Simulation summary

crystal  symmetry  system  theory  remark  result  experiment
Al2Ru3Cu  P-3m1, no. 164  -  PW91  -  average DOS within approximately ±0.2 eV of the Fermi level 1.130 states/eV per atom  -
hawleyite (cadmium(II) sulfide)  -  +2.4% biaxial strain in the (001) plane  WC  -  orientationally averaged effective hole mass (harmonic average) 0.252 m₀; E_strain 3.968 meV per atom; half-trace of the in-plane stress tensor (compression negative) 1.082 GPa  unstrained CdS (P63mc): hole mass = 0.8 m_e (density-of-states)
InCuPd2  P-6m2, no. 187  on the lattice of Ag2CuIn  r²SCAN+D3(BJ)  -  calculated band gap E_g 0.00 eV  -
Ti3Al  P63/mmc  at 3 GPa  PBEsol  -  unit-cell edge length a 5.635 Å; lattice constant c 4.572 Å; calculated density 4.506 g/cm³; mean NN distance 2.768 Å; d_min(Ti–first shell) 2.762 Å; maximum distance from Ti to its first-shell neighbors 2.874 Å  Ti3Al (D019, P63/mmc) at ambient pressure: a = 5.729, c = 4.574 Å; Ti3Al (P63/mmc) at ambient pressure: density = 4.216 g/cm³ (X-ray density)
MgO  Fm-3m  -3.6% biaxial strain in the (111) plane  PBEsol  -  conduction-band effective mass 0.36 m₀  -
cubic zinc(II) sulfide  -  -1% biaxial strain in the (001) plane  MACE-MPA-0 (machine-learned potential)  -  E_strain 0.976 meV per atom; half-trace of the in-plane stress tensor (compression negative) -0.781 GPa  -
L12 ScPt3  Pm-3m  -  optB88-vdW  -  V/N 16.1 Å3/atom  volume = 15.50 Å³/atom (diffraction)
AlRu2Ta  P4/mmm, no. 123  -  BLYP  -  average DOS within approximately ±0.2 eV of the Fermi level 0.136 states/eV per atom  -
CdYGe  P63/mmc, no. 194  -  PET-OMat-S (machine-learned potential)  -  V/N 22.5 Å3/atom  -
ordered Ta0.5Nb0.5Ge  P-6m2, no. 187  -  PBEsol  without LO-TO splitting  highest optical phonon frequency at Γ 320 cm-1  -
zinc(II) selenide  -  +1% biaxial strain in the (001) plane  HSE06@PBE  -  calculated direct band gap 2.296 eV  unstrained ZnSe (F-43m): band gap = 2.8 eV (0 K)
3C-carborundum  F-43m, no. 216  -0.5% biaxial strain in the (001) plane  HSEsol  -  calculated band gap E_g 2.14 eV  unstrained SiC (3C, F-43m): band gap = 2.23 eV (300 K)